Mo1 Ni10 V1 (P1̄); PBEsol; longitudinal wave velocity of the polycrystalline aggregate 6.396 km s⁻¹; polycrystalline transverse sound velocity 3.342 km s⁻¹; Debye temperature ΘD from the average sound velocity 502.7 K
Cl2 F4 Rb2 Ti1 (C2/m); TM; cell volume per atom 19.9 Å³ per atom
orthorhombic AgCNS, biaxially strained by -3% in the (001) plane, cell otherwise fixed; MACE-MPA-0+D3(BJ) (machine-learned potential); total energy per atom referenced to zero strain 8.377 meV atom⁻¹; average in-plane normal stress (+ tensile, − compressive) -2.359 GPa
IrCu3 (Pmmm), on the lattice of IrRh3; PBEsol; mean density of states in a window of roughly ±0.2 eV centred on EF 0.921 states/eV per atom; mean magnitude of the group velocity on the Fermi surface 3.447 10⁵ m/s; isotropically averaged Drude plasma energy 5.432 eV; ρ0λ averaged over transport directions 7.609 10⁻¹⁶ Ω m²
O4 Sn1 Sr3 (Amm2); SevenNet-0 (machine-learned potential) (remark: without LO-TO splitting); highest Γ-point phonon frequency 396 1/cm
InGa2AlP2As2 (Cm); PBEsol; formation enthalpy -0.34 eV/atom
ordered CaInI₁.₅Cl₁.₅ (Cm); mBJ; calculated bandgap 3.52 eV
Sc3S2 (R-3m); LDA; formation enthalpy -1.78 eV/atom
Au3 Ta1 (P4/mmm); HSE06; mean density of states in a window of roughly ±0.2 eV centred on EF 0.445 states/eV per atom; mean magnitude of the group velocity on the Fermi surface 7.602 10⁵ m/s
Ag1 Sn1 (Cmcm); PBEsol; mean density of states in a window of roughly ±0.2 eV centred on EF 0.369 states/eV per atom; mean magnitude of the group velocity on the Fermi surface 10.07 10⁵ m/s; isotropically averaged Drude plasma energy 7.478 eV; ρ0λ averaged over transport directions 10.40 10⁻¹⁶ Ω m²
Au2 Lu1 Rh1 (P4/mmm); HISS; compression modulus 151 GPa
Ni4 W1 (R3̄m); r2SCAN; ρ 11.65 g/cm³; average nearest-neighbor distance 2.488 Å; lattice parameter a 2.596 Å; unit-cell parameter c 30.67 Å; Ni-site bond length averaged over the 12 nearest neighbours 2.553 Å
WF5 (C2/c), +2.4% biaxial strain in the (001) plane, other dimensions held; r²SCAN+rVV10; mean density of states in a window of roughly ±0.4 eV centred on EF 0.542 states/eV per atom; total energy per atom referenced to zero strain 1.793 meV atom⁻¹; average in-plane normal stress (+ tensile, − compressive) 0.812 GPa
Mo3WO12 (Cm); DD-r²SCANH; calculated direct gap Eg,dir 2.928 eV
H4 Lu2 S2 Sr1 (I4/mmm); SevenNet-0 (machine-learned potential); stiffness matrix element C44 41.71 GPa; Poisson's ratio νH in the Hill approximation 0.293; longitudinal wave velocity of the polycrystalline aggregate 4.663 km s⁻¹; polycrystalline transverse sound velocity 2.521 km s⁻¹; Debye temperature ΘD from the average sound velocity 343.5 K
AlLaNi2As2 (P-3m1); HISS; mean density of states in a window of roughly ±0.2 eV centred on EF 0.065 states/eV per atom
F6 Mo1 Na1 Tl2 (Fm3̄m), biaxial ε∥ = +2%, (111) plane; DD-r²SCANH; net spin moment 0.30 μB/atom
Hf4Ir4BiSb3 (P-43m); HSE06; reciprocal of the direction-averaged inverse hole effective mass 0.256 m_e; ΔH_mix relative to HfIrSb (F4̄3m) and HfIrBi (F4̄3m) 1.920 meV atom⁻¹
H3 I1 Si1 (Pmn2₁); LDA; cell volume per atom 16.3 Å³ per atom; vs lab value: H3 I1 Si1 (P21/c): volume 19.59 Å³/atom (diffraction)
Al4 Co1 Ir1 Ni2 (Pmmm); r²SCAN+rVV10; mean density of states in a window of roughly ±0.2 eV centred on EF 0.444 states/eV per atom
MAX-phase Mn₂GaC; PET-OMat-S (machine-learned potential); GH 90.14 GPa; Hill Young's modulus EH 226.8 GPa; stiffness matrix element C11 268.0 GPa; stiffness matrix element C12 91.72 GPa; stiffness matrix element C13 104.2 GPa; stiffness matrix element C33 268.0 GPa
Bi-I, biaxial ε∥ = -0.8%, (112̄0) plane; PET-OMat-S (machine-learned potential); wavenumber of the lowest-lying optical phonon at the Brillouin zone centre (negative if imaginary) 77.78 1/cm
ordered AlP₀.₂₅As₀.₇₅ (R3m), biaxial ε∥ = +2%, (0001) plane; DD-r²SCANH; calculated direct gap Eg,dir 2.704 eV
Mo3S2Se4 (P-3m1); vdW-DF2; mean density of states in a window of roughly ±0.2 eV centred on EF 0.645 states/eV per atom